Computed values

[DFT-r2SCAN] MnFePtNi5 in Amm2, +3% uniaxial strain along [100]: net spin moment = 1.4 μ_B/atom
[DFT-r2SCAN] CrCo5 in Cmmm: net spin moment = 1.8 μ_B/atom
[DFT-HSE06] Ba2FePtN in P4/mmm, at 4 GPa: net spin moment = 0.0 μ_B/atom
[optB88-vdW] MnFe2Pt2Pd5 in P4mm, on the lattice of MnFe2Pt2Ni5: net spin moment = 0.7 μ_B/atom
[DFT (LDA)] HfVSi in P-62m: net spin moment = 0.1 μ_B/atom
[rev-vdW-DF2] NiGa2S4 in C2/m, -1.5% biaxial strain in the (001) plane: net spin moment = 0.0 μ_B/atom
[r²SCAN+rVV10] TaFeNi2 in P4/mmm: net spin moment = 0.2 μ_B/atom
[PBEsol+U] Rb2MnF4 in Fmmm: net spin moment = 0.0 μ_B/atom
[r²SCAN-L] Co2AsO6 in P-31m: net spin moment = 0.1 μ_B/atom
[PBEsol+SOC] fct CoPt: net spin moment = 1.1 μ_B/atom; vs measured: net moment 1.2 μB/atom
[AM05] FePt4Ni2Pd in Pm, on the lattice of FeCo4Ni2Pd: net spin moment = 0.6 μ_B/atom
[DFT-r2SCAN] MgCdCo2Ni2In2 in P-4m2, at 8 GPa: net spin moment = 0.3 μ_B/atom